rhombohedral AlBNAs in R3m
functional: DFT-LDA
G_Hill: 108.8 GPa
isotropic Young's modulus in the Voigt–Reuss–Hill (VRH) scheme: 264.9 GPa
C11: 350.9 GPa
C12: 71.72 GPa
C13: 49.38 GPa

trigonal ordered In0.5Ga0.5Sb in P3m1
functional: PET-OMAD-S (machine-learned potential)
G_Hill: 21.23 GPa
isotropic Young's modulus in the Voigt–Reuss–Hill (VRH) scheme: 54.83 GPa
C11: 71.56 GPa
C12: 32.09 GPa
C13: 24.35 GPa
C33: 90.10 GPa

rhombohedral ordered ScIn0.5Ga0.5O3 in R3
functional: SevenNet-0 (machine-learned potential)
G_Hill: 66.55 GPa
isotropic Young's modulus in the Voigt–Reuss–Hill (VRH) scheme: 176.5 GPa
C11: 282.4 GPa
C12: 143.8 GPa
C13: 113.0 GPa
C33: 230.7 GPa

Ti in Im-3m
functional: EAM (force field)
remark: doubtful: the cell is unstable against strain in DFT
G_Hill: 30.45 GPa
isotropic Young's modulus in the Voigt–Reuss–Hill (VRH) scheme: 83.81 GPa
C11: 120.1 GPa
C12: 109.2 GPa
C44: 77.30 GPa
measured: shear modulus = 15.3 GPa (β (bcc), 1273 K, average computed from measured single-crystal constants); Ti (hcp, P63/mmc): Young's modulus = 110 GPa

zinc-blende HfC
functional: SevenNet-l3i5 (machine-learned potential)
G_Hill: 41.33 GPa
isotropic Young's modulus in the Voigt–Reuss–Hill (VRH) scheme: 113.9 GPa
C11: 192.1 GPa
C12: 137.8 GPa
C44: 54.77 GPa
isotropic Poisson ratio (VRH): 0.378
measured: HfC (Fm-3m): shear modulus = 179 GPa (ceramic, 298 K, self-bonded sintered compact); HfC (cubic, Fm-3m): Poisson's ratio = 0.18; HfC (rock salt, Fm-3m): Young's modulus = 424 GPa

orthorhombic TaVRe in Imma
functional: PET-OMAD-S (machine-learned potential)
G_Hill: 76.13 GPa
isotropic Young's modulus in the Voigt–Reuss–Hill (VRH) scheme: 206.4 GPa
isotropic Poisson ratio (VRH): 0.356
longitudinal wave velocity of the polycrystalline aggregate: 4.747 km s⁻¹
polycrystalline shear wave velocity: 2.246 km s⁻¹
Debye temperature (elastic): 302.9 K

rhombohedral ordered Sn1.5Ge1.5As4 in R3
functional: SevenNet-l3i5 (machine-learned potential)
G_Hill: 6.26 GPa
isotropic Young's modulus in the Voigt–Reuss–Hill (VRH) scheme: 17.40 GPa
C11: 38.44 GPa
C12: 19.24 GPa
C13: 18.81 GPa
C33: 45.18 GPa

cubic MnCrGe2 in Fm-3m
functional: MACE-MPA-0 (machine-learned potential)
G_Hill: 4.45 GPa
isotropic Young's modulus in the Voigt–Reuss–Hill (VRH) scheme: 13.00 GPa
C11: 64.95 GPa
C12: 49.19 GPa
C44: 2.98 GPa
isotropic Poisson ratio (VRH): 0.460

InGa2P2As in P3m1
functional: PET-MAD-S 1.6 (machine-learned potential)
G_Hill: 38.53 GPa
isotropic Young's modulus in the Voigt–Reuss–Hill (VRH) scheme: 97.24 GPa
C11: 122.1 GPa
C12: 40.39 GPa
C13: 35.24 GPa
C33: 147.7 GPa

monoclinic RhCo2 in C2/m
functional: MACE-MPA-0 (machine-learned potential)
G_Hill: 109.3 GPa
isotropic Young's modulus in the Voigt–Reuss–Hill (VRH) scheme: 279.9 GPa

orthorhombic Al3PSb2 in Imm2
functional: r2SCAN+D3(BJ)
G_Hill: 38.00 GPa
isotropic Young's modulus in the Voigt–Reuss–Hill (VRH) scheme: 95.90 GPa
isotropic Poisson ratio (VRH): 0.262
Vickers hardness (empirical model): 5.737 GPa
longitudinal wave velocity of the polycrystalline aggregate: 5.559 km s⁻¹

trigonal Ti2PbCN2 in P3m1
functional: MACE-MPA-0 (machine-learned potential)
G_Hill: 18.33 GPa
isotropic Young's modulus in the Voigt–Reuss–Hill (VRH) scheme: 52.29 GPa
C11: 229.8 GPa
C12: 135.1 GPa
C13: 55.64 GPa
C33: 156.7 GPa

Pd
functional: EAM (force field)
G_Hill: 49.38 GPa
isotropic Young's modulus in the Voigt–Reuss–Hill (VRH) scheme: 136.6 GPa
C11: 232.8 GPa
C12: 175.7 GPa
C44: 71.31 GPa
measured: shear modulus = 46.15 GPa (cubic, 298 K), Young's modulus = 124 GPa (in tension), C11 = 227.1 GPa (single crystal, 300 K), C12 = 176 GPa (cubic, single crystal, 298 K, adiabatic), C44 = 71.7 GPa (at room temperature, on a single crystal)

tetragonal ordered CdSe0.5Te0.5 in P-4m2
functional: Stillinger-Weber (force field)
G_Hill: 24.34 GPa
isotropic Young's modulus in the Voigt–Reuss–Hill (VRH) scheme: 62.36 GPa
C11: 80.80 GPa
C12: 25.85 GPa
C13: 34.90 GPa
C33: 73.94 GPa

Mo4AlSe8 in F-43m
functional: PET-OMat-S (machine-learned potential)
G_Hill: 41.55 GPa
isotropic Young's modulus in the Voigt–Reuss–Hill (VRH) scheme: 105.2 GPa
C11: 123.6 GPa
C12: 50.56 GPa
C44: 45.30 GPa
isotropic Poisson ratio (VRH): 0.266

2H-WSSe in P6_3mc
functional: MACE-MPA-0+D3(BJ) (machine-learned potential)
G_Hill: 42.47 GPa
isotropic Young's modulus in the Voigt–Reuss–Hill (VRH) scheme: 103.0 GPa
C11: 213.8 GPa
C12: 39.87 GPa
C13: 17.67 GPa
C33: 60.53 GPa

CaIn2Se4 in I-42m
functional: MACE-MPA-0 (machine-learned potential)
G_Hill: 6.78 GPa
isotropic Young's modulus in the Voigt–Reuss–Hill (VRH) scheme: 18.61 GPa
C11: 35.75 GPa
C12: 30.56 GPa
C13: 16.75 GPa
C33: 26.88 GPa

tetragonal ordered Ge0.9Si0.1 in I-4m2
functional: GFN1-xTB (tight binding)
G_Hill: 34.14 GPa
isotropic Young's modulus in the Voigt–Reuss–Hill (VRH) scheme: 87.87 GPa
C11: 117.7 GPa
C12: 39.07 GPa
C13: 50.67 GPa
C33: 102.4 GPa

orthorhombic WMo6 in Fmmm
functional: PET-MAD-S 1.6 (machine-learned potential)
G_Hill: 104.3 GPa
isotropic Young's modulus in the Voigt–Reuss–Hill (VRH) scheme: 262.8 GPa
isotropic Poisson ratio (VRH): 0.260
longitudinal wave velocity of the polycrystalline aggregate: 5.316 km s⁻¹
polycrystalline shear wave velocity: 3.028 km s⁻¹
Debye temperature (elastic): 399.0 K

Co2PdPt in P21/m
functional: EAM (force field)
G_Hill: 60.21 GPa
isotropic Young's modulus in the Voigt–Reuss–Hill (VRH) scheme: 165.5 GPa
isotropic Poisson ratio (VRH): 0.374
longitudinal wave velocity of the polycrystalline aggregate: 4.727 km s⁻¹
polycrystalline shear wave velocity: 2.121 km s⁻¹
Debye temperature (elastic): 302.9 K

trigonal InGa2SbAs2 in P3m1
functional: GGA-PBE
G_Hill: 28.93 GPa
isotropic Young's modulus in the Voigt–Reuss–Hill (VRH) scheme: 72.70 GPa
C11: 91.74 GPa
C12: 31.24 GPa
C13: 24.61 GPa
C33: 103.8 GPa

Ga3P2As in P3m1, on the lattice of In3P2As
functional: MACE-MPA-0 (machine-learned potential)
G_Hill: 27.36 GPa
isotropic Young's modulus in the Voigt–Reuss–Hill (VRH) scheme: 53.60 GPa
C11: 55.30 GPa
C12: -0.41 GPa
C13: -3.90 GPa
C33: 60.32 GPa

wurtzite LiF in P63mc
functional: PET-OMAD-S (machine-learned potential)
G_Hill: 20.80 GPa
isotropic Young's modulus in the Voigt–Reuss–Hill (VRH) scheme: 55.31 GPa
C11: 86.01 GPa
C12: 44.37 GPa
C13: 41.13 GPa
C33: 66.48 GPa
measured: LiF (Fm-3m): shear modulus = 51.5 GPa (treated as isotropic solid); LiF (NaCl structure, Fm-3m): Young's modulus = 118.64 GPa (polycrystal, 298 K, Voigt-Reuss-Hill average of single-crystal constants, from single-crystal elastic constants)

monoclinic ScAlO3 in C2/m
functional: GGA-PBEsol
G_Hill: 77.83 GPa
isotropic Young's modulus in the Voigt–Reuss–Hill (VRH) scheme: 201.5 GPa
isotropic Poisson ratio (VRH): 0.294
longitudinal wave velocity of the polycrystalline aggregate: 8.675 km s⁻¹
polycrystalline shear wave velocity: 4.682 km s⁻¹
measured: ScAlO3 (Pnma): transverse speed of sound = 4.86 km/s (polycrystal, bulk density 4.15 g/cm3); ScAlO3 (perovskite, Pnma): shear modulus = 140 GPa (isotropic aggregate), longitudinal speed of sound = 10.08 km/s (isotropic aggregate)

monoclinic CoPd2Ni in Cm
functional: MACE-MPA-0 (machine-learned potential)
G_Hill: 68.76 GPa
isotropic Young's modulus in the Voigt–Reuss–Hill (VRH) scheme: 182.6 GPa
isotropic Poisson ratio (VRH): 0.328
longitudinal wave velocity of the polycrystalline aggregate: 5.112 km s⁻¹
polycrystalline shear wave velocity: 2.588 km s⁻¹
Debye temperature (elastic): 364.0 K

zinc-blende FeN
functional: PET-OMat-S (machine-learned potential)
G_Hill: 56.63 GPa
isotropic Young's modulus in the Voigt–Reuss–Hill (VRH) scheme: 158.1 GPa
C11: 299.7 GPa
C12: 231.3 GPa
C44: 79.37 GPa
isotropic Poisson ratio (VRH): 0.396

monoclinic Cs2Y2S3O in Pm
functional: MACE-MPA-0 (machine-learned potential)
G_Hill: 22.01 GPa
isotropic Young's modulus in the Voigt–Reuss–Hill (VRH) scheme: 55.25 GPa
isotropic Poisson ratio (VRH): 0.255
longitudinal wave velocity of the polycrystalline aggregate: 3.980 km s⁻¹
polycrystalline shear wave velocity: 2.282 km s⁻¹
Debye temperature (elastic): 250.7 K

MgZnHf2O6 in R3
functional: MACE-MPA-0+D3(BJ) (machine-learned potential)
G_Hill: 58.85 GPa
isotropic Young's modulus in the Voigt–Reuss–Hill (VRH) scheme: 156.8 GPa
C11: 281.6 GPa
C12: 139.6 GPa
C13: 91.51 GPa
C33: 215.7 GPa

cubic ordered Sn0.125Si0.875 in P-43m, on the lattice of GeSi7
functional: GGA-PBE
G_Hill: 53.73 GPa
isotropic Young's modulus in the Voigt–Reuss–Hill (VRH) scheme: 137.0 GPa
C11: 155.2 GPa
C12: 74.78 GPa
C44: 65.22 GPa

HfNbTi2O8 in Cmmm
functional: CHGNet 0.3.0 (machine-learned potential)
G_Hill: 64.77 GPa
isotropic Young's modulus in the Voigt–Reuss–Hill (VRH) scheme: 173.6 GPa
isotropic Poisson ratio (VRH): 0.340
longitudinal wave velocity of the polycrystalline aggregate: 6.733 km s⁻¹
polycrystalline shear wave velocity: 3.315 km s⁻¹
Debye temperature (elastic): 489.2 K

cubic Ba2HgTeO6 in Fm-3m
functional: GGA-PBEsol
G_Hill: 33.29 GPa
isotropic Young's modulus in the Voigt–Reuss–Hill (VRH) scheme: 91.33 GPa
C11: 150.3 GPa
C12: 102.7 GPa
C44: 41.68 GPa
longitudinal wave velocity of the polycrystalline aggregate: 4.611 km s⁻¹

rhombohedral Li3Ca3CdPb in R-3m
functional: MACE-MPA-0 (machine-learned potential)
G_Hill: 9.56 GPa
isotropic Young's modulus in the Voigt–Reuss–Hill (VRH) scheme: 25.07 GPa
C11: 40.19 GPa
C12: 12.26 GPa
C13: 12.33 GPa
C33: 44.66 GPa